First-principles data

formula, space group, system, expt., functional, remark, result
Ca1 Ge7 Ni3, R-3c, -, -, DFT (PBE), -, lattice constant a 7.870 Å; lattice constant c 20.08 Å
La1 Zn2, P6/mmm, at 3 GPa, -, DFT (PBEsol), -, lattice constant a 4.570 Å; lattice constant c 3.384 Å; density 7.314 g/cm³; mean distance to the nearest neighbour 2.804 Å
Fe, Fm-3m, -, "a = 3.59 Å (fcc, metastable fcc phase); Fe (Im-3m): density 7870 kg/m³ (at STP)", DFT (PBEsol), doubtful, lattice constant a 3.404 Å; density 9.401 g/cm³; mean distance to the nearest neighbour 2.407 Å
Au9HgSn2, C2, +3% biaxial strain in the (001) plane, -, DFT (r2SCAN), -, lattice constant a 9.357 Å; lattice constant b 5.376 Å; lattice constant c 9.608 Å; density 15.90 g/cm³; mean distance to the nearest neighbour 2.844 Å; shortest distance from Sn to its first shell of neighbours 2.828 Å
Al10 Cu4 Ru1, R-3m, +2.4% (0001) biaxial strain, -, DFT (PBEsol), -, lattice constant a 4.155 Å; lattice constant c 49.33 Å; density 4.223 g/cm³; mean distance to the nearest neighbour 2.488 Å; shortest distance from Cu to its first shell of neighbours 2.474 Å; longest distance from Cu to its first shell of neighbours 2.550 Å
Cr1 Ge3 Na2 O9, P1, -, -, PBE+U, -, lattice constant a 6.428 Å; lattice constant b 6.629 Å; lattice constant c 10.32 Å
Co3 Cu3 Ni1 Zn1, P-6m2, at 4 GPa, -, DFT (PBEsol), -, lattice constant a 4.943 Å; lattice constant c 4.112 Å; density 9.382 g/cm³; mean distance to the nearest neighbour 2.449 Å; shortest distance from Cu to its first shell of neighbours 2.440 Å; longest distance from Cu to its first shell of neighbours 2.513 Å
B2 HfRu, Pm-3m, -, a = 3.233 Å (diffraction), DFT (PBEsol), -, lattice constant a 3.203 Å; density 14.13 g/cm³; mean distance to the nearest neighbour 2.774 Å
MgZnSc4Se8, F-43m, -, -, DFT (PBEsol), -, lattice constant a 11.00 Å; density 4.493 g/cm³; mean distance to the nearest neighbour 2.548 Å; shortest distance from Zn to its first shell of neighbours 2.468 Å; longest distance from Zn to its first shell of neighbours 2.468 Å
Au2 Bi1 In1 Sb2, R3m, -, -, DFT (PBE), -, lattice constant a 4.623 Å; lattice constant c 26.53 Å; density 9.752 g/cm³; mean distance to the nearest neighbour 2.886 Å
ordered In0.5Ga0.5P, P3m1, -, -, DFT (PBEsol), -, lattice constant a 3.986 Å; lattice constant c 6.593 Å; density 4.512 g/cm³; mean distance to the nearest neighbour 2.405 Å; shortest distance from P to its first shell of neighbours 2.356 Å; longest distance from P to its first shell of neighbours 2.544 Å
ordered Ga0.75Al0.25Sb, Amm2, at 1.5 GPa, -, DFT (PBEsol), -, lattice constant a 4.297 Å; lattice constant b 8.594 Å; lattice constant c 12.14 Å; density 5.359 g/cm³; mean distance to the nearest neighbour 2.627 Å; mean distance from the Sb site to its 4 nearest neighbours 2.630 Å
W2Mo, I4/mmm, -, -, DFT (PBEsol), -, lattice constant a 3.147 Å; lattice constant c 9.454 Å; density 16.45 g/cm³; mean distance to the nearest neighbour 2.726 Å
Cr1 Ge2 Mo1 Te6, -, 2D sheet, -, DFT (PBE), -, lattice constant a 6.975 Å; mean distance to the nearest neighbour 2.626 Å; height between the outermost atoms 3.483 Å
As3 Ga2 In4 P3, Cm, -, -, DFT (LDA), -, lattice constant a 17.88 Å; lattice constant b 4.088 Å; lattice constant c 8.181 Å; density 5.227 g/cm³; mean distance to the nearest neighbour 2.466 Å; β of the conventional cell 103.2 °
Fe1 O4 P1, Cmcm, magnetic ordering: ferromagnetic, "Fe1 O4 P1 (Cmcm): a = 5.231, b = 7.774, c = 6.333 Å (neutron powder diffraction, on the paper's own axes); Fe1 O4 P1 (ε, Cmcm): density 3.86 g/cm³ (average of three determinations, metastable high-pressure phase, crystal structure)", DFT (r2SCAN), -, lattice constant a 5.242 Å; lattice constant b 7.805 Å; lattice constant c 6.317 Å; density 3.876 g/cm³; mean distance to the nearest neighbour 1.596 Å